When Ga2NiRh3 (P-3m1) (+2.25% [0001]/[11-20] shear strain) is calculated with HSE06, the calculated Eg is 0.00 eV.

When Cs2MoOF5 (I4mm) (-2.4% biaxial strain in the (001) plane) is calculated with PBEsol0, the calculated Eg is 3.95 eV.

We ran HSE06 on titanium(IV) oxide-II (Pbcn) and found that its calculated Eg is 4.19 eV. As measured, TiO2 (Pbcn) has an optical gap of 3.18 eV (nanostructure, roughly, taken as an indirect gap, at an unstated temperature, by EELS and diffuse reflectance, on a nanocrystalline powder).

We ran r²SCAN+SOC on AuS3SrY (Cmcm) and found that its calculated Eg is 1.96 eV.

When AgBaSe3Y (Cmcm) is calculated with HSE06, the calculated Eg is 2.11 eV.

When AuPbZr (P-6m2) (lattice parameters set to ZrAuGa values) is calculated with v2-sregTM, the calculated Eg is 0.00 eV.

When Sc3Ni2Zn (P4/mmm) is calculated with BLYP, the calculated Eg is 0.00 eV.

We ran B3PW91 on cubic antiperovskite Ca3GeO (pressurized to 4 GPa) and found that its calculated Eg is 0.00 eV. Experiment gives Ca3GeO (Imma) at ambient pressure a band gap of 0.8 eV (powder, diffuse reflectance).